Calculated properties

- hexagonal niobium disilicide, (0001) slab, 11.0 Å thick: DFT (r2SCAN) density of states within about 0.2 eV of the Fermi energy 0.722 states/eV per atom
- HgInAlO4 (space group R3m), (11-20) slab, 6.7 Å thick: PBEsol+D3(BJ) calculated band gap Eg 1.0 eV
- HfZrN2I2 (space group R3m), free-standing 2D crystal, 2 ML: DFT (LDA) (remark: doubtful) electron affinity χ 4.4 eV
- molybdenite (molybdenum disulfide) (space group P63/mmc), iron at the molybdenum position, +1% (0001) epitaxial strain, dopant fraction 1/8: PBE+D3(BJ) a-axis lattice constant 3.179 Å, lattice parameter c 11.96 Å, average distance from the dopant site to its 6 nearest neighbors 2.332 Å, relative variation of the volume per atom -0.565 %
- Li2BaSrF6 (space group P4/mmm): SevenNet-0 (machine-learned potential) bulk modulus B 68 GPa
- Si3CGe2 (space group I-4m2), (100) slab, 5.4 Å thick: DFT-PBEsol work function 5.0 eV
- 1T-PtSSe, free-standing 2D crystal, thickness 1 layer: DFT-PBE (remark: doubtful: it includes the strain energy of another functional's geometry) ΔHf -0.4 eV/atom
- Ba2SrHf2TiO9 (space group Cmmm): HSEsol (remark: doubtful: it includes the strain energy of another functional's geometry) ΔE_mix vs. Cmmm Ba2SrTi3O9 and Cmmm Ba2SrHf3O9 4.770 meV per atom
- ordered Hf0.5Ti0.5O2 (space group P2/c), (001) slab, 5.1 Å thick: PBEsol0 calculated band gap Eg 5.2 eV; vs experimental value: Hf0.5Ti0.5O2 (orthorhombic, Pbcn): optical gap = 3.42 eV (film, annealed, indirect allowed transition, XPS Hf:Ti 0.38:0.62, optical absorption)
- Sn4Se3S (space group Pm-3m): PET-MAD-S 1.6 (machine-learned potential) (remark: doubtful: the cell and its end members may not have kept one structure) ΔE_mix vs. Fm-3m SnSe and Fm-3m SnS 9.422 meV per atom
- HfZr2TiO8 (space group I-4), neutral native titanium interstitial, cell size N_atoms = 24: HSEsol calculated widest gap in the density of states around EF 2.814 eV, calculated ε(lowest unoccupied) − ε(highest occupied) 0.893 eV
- hafnium monosilicide, (100)-cut slab, thickness: approx. 10 Å: DFT-PBE work function 2.8 eV
- GaCCl (space group P-3m1), free-standing 2D crystal, 2 ML: rev-vdW-DF2 calculated band gap Eg 0.0 eV
- Ti2WSi6, (100)-cut slab, approximately 8 Å in thickness, {001}-oriented in the parent tetragonal frame, aluminum in place of the outermost silicon: DFT-PBE density of states within about 0.2 eV of the Fermi energy 0.334 states/eV per atom
- YScN2 (space group P4/mmm), (110) slab, 11.7 Å thick: DFT-PBE (remark: doubtful: it includes the strain energy of another functional's geometry) E_surf 0.9 J m⁻²
- Mg2Cd2HgTeSe4 (space group C2), (100) slab, 9.7 Å thick: optB88-vdW calculated direct gap Eg,dir 1.308 eV
- YScTa2Ga4As4 (space group C222): r2SCAN+rVV10 (remark: doubtful: it includes the strain energy of another functional's geometry) ΔHf -0.4 eV/atom
- WTiC2 (space group R-3m), (11-20) slab, 7.6 Å thick: DFT-PBEsol E_surf 3.4 J m⁻²
- GaSBr (space group Pmmn), sheet, 1 layer: DFT (LDA) ΔHf -0.9 eV/atom
- Bi2Sb2Se3S3 (space group Cm), sheet, 2 layers: PBE0@PBE calculated direct gap Eg,dir 1.239 eV
- InGaSeTe (space group P3m1), free-standing 2D crystal, thickness 1 layer: PBE+D3(BJ) (remark: doubtful) electron affinity χ 4.2 eV
- aluminum antimonide (space group P3m1), neutral aluminum vacancy defect, 36-atom supercell at +2.25% (0001) epitaxial strain: r2SCANh calculated widest gap in the density of states around EF 0.670 eV, calculated ε(lowest unoccupied) − ε(highest occupied) 0.382 eV, net spin magnetic moment per cell 3 Bohr magnetons, largest local spin magnetic moment μ_spin 0.246 Bohr magnetons; vs experimental value: undoped AlSb (F-43m): band gap = 1.6 eV (300 K)
- BeZn2S3 (space group P3m1), (11-20) surface, 5.5 Å film: DFT (LDA) (remark: doubtful: it includes the strain energy of another functional's geometry) E_surf 0.7 J m⁻²
- Nb3CN2 (space group P-6m2): WC density of states within about 0.4 eV of the Fermi energy 0.387 states/eV per atom
- ordered In0.5Ga0.5Se, free-standing 2D crystal: r2SCAN+D4 (remark: doubtful) electron affinity χ 4.0 eV
- Pb4S2SeTe (space group R3m), (11-20) slab, 8.8 Å thick: PET-OMAD-S (machine-learned potential) E_surf 0.3 J m⁻²
- Zr6CN5 (space group P2/m), neutral nitrogen vacancy defect (site 3 of 3), 24 atoms per supercell, pure elements as reference: DFT-PBEsol formation energy E_f 3.5 eV
- Cs2LiVS4 (space group Fddd): DFT-PBE volume per atom 32 A^3/atom; vs experimental value: volume = 29.98 Å³/atom (diffraction)
- chalcopyrite CdGeAs2 (space group I-42d): DFT-PBE volume per atom 27 A^3/atom
- molybdenum mononitride (space group P63/mmc), neutral nitrogen vacancy defect, cell size N_atoms = 32: DFT (r2SCAN) density of states within about 0.4 eV of the Fermi energy 0.419 states/eV per atom
- Cu2CdSn (space group P-6m2), (11-20) surface, 4.2 Å film: DFT-PBE average nearest-neighbor distance ⟨dNN⟩ 2.594 Å, slab thickness between the outermost nuclei 2.061 Å, shortest interatomic distance d_min 2.501 Å
- TeSe (space group P4/mmm), (110) slab, 11.5 Å thick: PET-OMat-S (machine-learned potential) E_surf 0.2 J m⁻²